Within a calculation of effective masses (r2SCAN on HSE06's structure, without spin-orbit coupling), LuSnSbO₆ (P312, trigonal) is found to have a mean hole mass of 5.52 mₑ, a density-of-states mass of the electrons of 0.35 mₑ, an electron mass in the lightest direction of 0.34 mₑ, an electron mass in the heaviest direction of 0.40 mₑ, an electrons' distance to the next band at their edge of 3.49 eV and a density-of-states mass of the holes of 20.94 mₑ. Within r²SCAN, Nb₂O₅ (I4̄, tetragonal) is found to have a volume of 13.8 Å³ per atom. Experiment gives Nb2O5 (C2/c) a volume of 11.91 Å³/atom (diffraction). LuCuTe₂ (P3m1, trigonal) (temperature: 600, bands: hse06, carriers: electrons, doping: 20) was studied in strained cells' levels (r2SCAN, without spin-orbit coupling), where its electrons' deformation potential equals 1.1 eV. Within r2SCAN+U, Li4Ni3FeO8 (R-3m) is found to have a volume of 8.5 Å³ per atom.